r²SCAN run on AgRh2O4 [P2/m, monoclinic] finished: maximum magnetic moment on an individual atom = 0.22 μ_B, μ_0M_s = 0.00 T, abs(P(EF)) = 0.00 %, energy gain of the FM state over the most stable alternative spin configuration = -9 meV per magnetic atom
r²SCAN run on Ag3HgAl2 [P-6m2] finished: E_form = 0.00 eV atom⁻¹
r²SCANh run on Cu5InSi2Se8 [P1, triclinic] finished: theoretical band-gap energy = 0.65 eV
r²SCAN run on CaHf2N2(01-18) surface [R-3m, rhombohedral] finished: electron work function = 2.86 eV
HSE06 run on CaBi7V8O32 [P1, triclinic] finished: theoretical band gap in the presence of spin-orbit coupling = 1.25 eV
r²SCAN run on InSnTe2 [R-3m, rhombohedral], H(i) center finished: change in cell volume induced by one extra hydrogen atom = 31.2 Å^3, net spin moment change of the simulation cell after inserting one hydrogen atom = 0.00 μ_B
r²SCANh run on FeVO4 [P-1, triclinic] finished: atomic volume = 15.3 A^3/atom; vs observed: FeVO4 (Cmcm): volume 11.86 Å³/atom (diffraction)
r²SCAN run on LuZrGa4 [I-4m2], (001) surface (remark: on the Lu side of (001), next to Lu) finished: DFT-r2SCAN reaction barrier for N2 dissociation starting from the free molecule and clean surface = 0.01 eV
HSE06 run on Rb3Cr7O12 [C2/m, monoclinic] finished: theoretical lowest direct bandgap = 3.83 eV
r²SCAN run on Ti15Sn4WO40(110) surface [P1, triclinic] (remark: may be polar) finished: surface energy per unit area = 1.07 J m⁻²
r²SCAN run on Li10Lu10O19 [P2] finished: net magnetic moment μ = 0.00 μB/atom
r²SCAN+rVV10 run on orthorhombic CsSnBr3 [Pnma] finished: atomic volume = 38.0 A^3/atom